Calculated properties

With DD-RSH-CAM, we obtain for Rb2TeCl4Br2 [I4/mmm] a calculated minimum direct energy gap of 4.486 eV. With revTPSS, we obtain for ordered Zr0.5Ti0.5Ir3 [Fm-3m] (-1.6% uniaxial strain along [001]) a mean density of states in a window of roughly ±0.2 eV centred on EF of 0.717 states/eV per atom. With rev-vdW-DF2, we obtain for cyclohexasulfur (elemental sulfur) (at 1 GPa) (remark: without LO-TO splitting) an ω_max(Γ) of 436 cm⁻¹. In experiments on S (R-3) at ambient pressure, the highest zone-centre phonon is 471 cm⁻¹ (183 K, Raman). With GGA-PBEsol, we obtain for Rb3VTe4 [I-43m] an electron effective mass m* of 0.81 m_e. Calculations on CdSiP2 [I-42d] (-1.5% biaxial strain in the (001) plane) with DFT-LDA yield an electron effective mass m* of 0.33 m_e. With GFN1-xTB (tight binding), we obtain for Co3Si [P6_3/mmc] (-1.5% uniaxial strain along [1-100]) a strain energy per atom of 1.604 meV atom⁻¹ and a uniaxial tensile stress (negative in compression) of -3.342 GPa. Calculations on SnTe (stannous telluride) [Pnma] with OFR2 yield a median optical transition energy of 2.256 eV. Calculations on Ti12CO3N2 [Cmm2] (at 7.5 GPa) with HSE06 hybrid DFT yield a mean density of states in a window of roughly ±0.4 eV centred on EF of 0.356 states/eV per atom. Calculations on Mg2Ge2As3P [C2] with MACE-MPA-0 (machine-learned potential) yield a Hill shear modulus of 20.76 GPa, a Young's modulus (Voigt–Reuss–Hill average) of 55.76 GPa, a Voigt-Reuss-Hill Poisson ratio ν_VRH of 0.343, a polycrystalline P-wave velocity of 4.796 km/s, a S-wave velocity of the polycrystalline material of 2.344 km/s and a θD from elastic constants of 269.2 K. With Stillinger-Weber (force field), we obtain for CdHg2S2Se [R3m] (-2.25% biaxial strain in the (0001) plane) a strain energy per atom of 9.701 meV atom⁻¹ and a mean in-plane stress (negative in compression) of -2.716 GPa. Calculations on 2H-WSSe with LAK (remark: doubtful: it includes the strain energy of another functional's geometry) yield a formation energy of -0.37 eV per atom. With r2SCAN meta-GGA, we obtain for GeHfO3 [Pm-3m] (at 12 GPa) a volume of 12.8 A^3/atom.